DFT results

crystal; space group; case; theory; result
rhombohedral InGeTe; R-3m; -; rev-vdW-DF2; "ρ_calc 5.51 g/cm³; energy above the convex hull of competing phases 32 meV atom⁻¹; density of states at the Fermi energy 0.03 per eV per atom"
Mg2GeSe4; Pnma; -; a hybrid's calculation of manganese's light (HSE06 ΔSCF on r2SCAN+U's structure, scaled to measurement); photon energy of Mn(II) emission 1.78 eV
monoclinic lithium metazirconate; -; neutral vacancy on the O sublattice (VO); r2SCAN with the RPA's correction; O vacancy formation energy with RPA correction 7.18 eV
orthorhombic TlCuHfSe₃; Cmcm; neutral vacancy on the Se sublattice (VSe), Se-rich regime; r2SCAN+rVV10; energy of formation 2.8 eV
orthorhombic SrLuCuS₃; Cmcm; -; DFT-HSE06; calculated bandgap energy 2.3 eV
MgNi3Si2; P63/mmc; (10-14) surface, no spin; DFT-r2SCAN; workfunction 4.5 eV
monoclinic RbNb₃O₈; P2₁/m; -; DD-RSH-CAM with spin-orbit coupling; offset of the lowest direct gap above the band gap calculated with DD-RSH-CAM 0.09 eV
monoclinic Sr₂TiRuO₆; C2/m; neutral vacancy on the O sublattice (VO), O-rich regime; DFT-r2SCAN; energy of formation 4.2 eV